Calculated properties

ordered GaP0.4As0.6 (space group R3m, No. 160), keeping the In5P2As3 lattice by optB88-vdW => theoretical band gap 0.0 eV; vs measured: unstrained GaP0.4As0.6 (alloy, F-43m): band gap 1.91 eV (300 K)
CdPbSSe (space group R3m), +1.6% biaxial strain in the (0001) plane by DFT-HSE06 => theoretical band gap 1.0 eV
ordered Hf0.5Zr0.5VO4 (space group Pm, No. 6) by DFT-PBE => theoretical band gap 0.0 eV
InGa7Te3Se5 (space group P3m1), +1.12% shear strain between [11-20] and [0001] by PBE0@PBE => theoretical band gap 1.4 eV
TaFe6Si6 (space group P6/mmm) by DFT-PBEsol (remark: not the ground state) => theoretical band gap 0.0 eV
hcp Ag, -0.75% biaxial strain parallel to (0001) by AM05 => theoretical band gap 0.0 eV; vs measured: unstrained Ag (Fm-3m): band gap 0 eV (a metal, no gap)
Cu-In compound CuIn2 (space group P-3m1, No. 164), pressurized to 4 GPa by DFT-r2SCAN => theoretical band gap 0.0 eV
cubic SrTiO3, pressurized to 6 GPa by GW (G₀W₀@PBE) => theoretical band gap 3.4 eV; vs measured: SrTiO3 (Pm-3m) at ambient pressure: band gap 3.2 eV (powder, photoelectrochemical photocurrent spectrum)
tungsten vanadium sulfide WVS4, 2D sheet by DFT-PBE => theoretical band gap 0.0 eV
Fe-Co-Pd compound Fe3Co2Pd (space group P4/mmm, No. 123) by DFT-PBE => theoretical band gap 0.0 eV
ordered W0.5Mo0.5O3 (space group Amm2, No. 38), pressurized to 4.5 GPa by HSE06@PBE => theoretical band gap 2.9 eV
ordered Ga0.5Al0.5N (space group Pmn21, No. 31), +1.5% biaxial strain parallel to (100) by PBE0@PBE => theoretical band gap 4.6 eV